DFT results

NaCl-type strontium oxide by GGA-PBE -> volume 17.5 Å³/atom; vs measured: volume = 17.18 Å³/atom (diffraction)
HfTiN2 in P4/mmm, -1.6% uniaxial strain along [110] by r²SCAN -> volume 10.5 Å³/atom
cubic lead tetrabromide in P-43m by PET-OMat-S+D3(BJ) (machine-learned potential) -> volume 35.8 Å³/atom
trigonal Hg2SeTe in P3m1 by MACE-MPA-0 (machine-learned potential) -> volume 34.1 Å³/atom
tetragonal AlInSb2 in P-4m2 by MACE-MPA-0+D3(BJ) (machine-learned potential) -> volume 31.6 Å³/atom
tetragonal Ba2O6TiZr in P4/mmm, +1% equibiaxial strain in (110) by PET-MAD-S 1.6 (machine-learned potential) -> volume 14.0 Å³/atom
rhombohedral AlGaLu2O6 in R3 by PBE+D3 -> volume 10.9 Å³/atom
orthorhombic C2MoNb in Pmm2 by r²SCAN -> volume 11.0 Å³/atom
hexagonal MoSSe in P-6m2 by GFN1-xTB (tight binding) (remark: doubtful: it relaxed to a cell whose proportions differ from the given one's by over 8%) -> volume 19.0 Å³/atom
hexagonal CoMnSc12Te4 in P-62m, at p = 6 GPa by SevenNet-l3i5 (machine-learned potential) -> volume 20.4 Å³/atom
rhombohedral Ga2InO6Sc in R3, -1.5% equibiaxial strain in (0001) by PET-OMAD-S (machine-learned potential) -> volume 10.6 Å³/atom
Mg2Pb in Fm-3m, -1.5% uniaxial strain along [001] by GGA-PBE -> volume 27.3 Å³/atom; vs measured: unstrained Mg2Pb (Fm-3m): volume = 26.62 Å³/atom (diffraction)
TiSiO4 in Pmma, +1.5% biaxial strain in the (001) plane by vdW-DF-cx -> volume 20.9 Å³/atom
cubic zinc arsenide in Pn-3m, at p = 3 GPa by GGA-PBEsol -> volume 19.1 Å³/atom; vs measured: Zn3As2 (Pn-3m) at ambient pressure: volume = 19.61 Å³/atom (diffraction)
YScSi2O7 in C2, +1% biaxial strain in the (001) plane by PET-OMAD-S (machine-learned potential) -> volume 12.2 Å³/atom
orthorhombic HfSi4Ti in F222, at p = 2.5 GPa by vdW-DF2 -> volume 15.9 Å³/atom